{"compound": "trigonal Zr₂SnS₂Se₄", "space_group": "P3m1, No. 156", "system": "-2.4% uniaxial strain along [11-20]", "method": "rVV10", "volume [Å³ per atom]": 25.0}
{"compound": "monoclinic Pd₃LiAg₂O₆", "space_group": "P2/m, No. 10", "method": "SevenNet-0 (machine-learned potential)", "volume [Å³ per atom]": 13.3}
{"compound": "tetragonal MgSc₂Ni", "space_group": "P4/mmm, No. 123", "method": "PBEsol", "volume [Å³ per atom]": 19.0}
{"compound": "tetragonal NaLiS", "space_group": "P4/nmm, No. 129", "method": "PBEsol", "volume [Å³ per atom]": 17.2}
{"compound": "hexagonal NaLuO₂", "space_group": "P6₃/mmc, No. 194", "system": "+1% uniaxial strain along [1-100]", "method": "r2SCAN+rVV10", "volume [Å³ per atom]": 13.1}
{"compound": "tetragonal AgCuHgSnTe₄", "space_group": "I-4, No. 82", "method": "PBEsol", "volume [Å³ per atom]": 31.1}
{"compound": "tetragonal Ba₃CaN₂O", "space_group": "P4/mmm, No. 123", "method": "SevenNet-0 (machine-learned potential)", "volume [Å³ per atom]": 25.3}
{"compound": "orthorhombic Pt₅Tl", "space_group": "Cmmm, No. 65", "method": "HSE06", "volume [Å³ per atom]": 16.1}
{"compound": "tetragonal Ag₄Li₂InGa", "space_group": "P4/mmm, No. 123", "method": "PET-OMat-S (machine-learned potential)", "volume [Å³ per atom]": 17.3}
{"compound": "CsTaO3", "space_group": "Pm-3m", "method": "SCAN+rVV10", "volume [Å³ per atom]": 13.8}
{"compound": "tetragonal TaNiCuSi₂", "space_group": "I-4m2, No. 119", "method": "HISS", "volume [Å³ per atom]": 12.8}
{"compound": "monoclinic KZrO₃", "space_group": "C2/m, No. 12", "method": "HSE06", "volume [Å³ per atom]": 14.5}
{"compound": "trigonal InAl₃P₃As", "space_group": "P3m1, No. 156", "method": "PBEsol", "volume [Å³ per atom]": 22.2}
{"compound": "zinc-blende ZnSe", "space_group": "F-43m", "experiment": "volume 22.76 Å³/atom (diffraction)", "method": "LDA", "volume [Å³ per atom]": 21.5}
{"compound": "Ni4SeO3", "space_group": "I-42m", "method": "PET-MAD-S 1.6 (machine-learned potential)", "volume [Å³ per atom]": 11.6}
{"compound": "trigonal Sc₃GaAl₂N₆", "space_group": "P3m1, No. 156", "method": "SCAN+rVV10", "volume [Å³ per atom]": 12.5}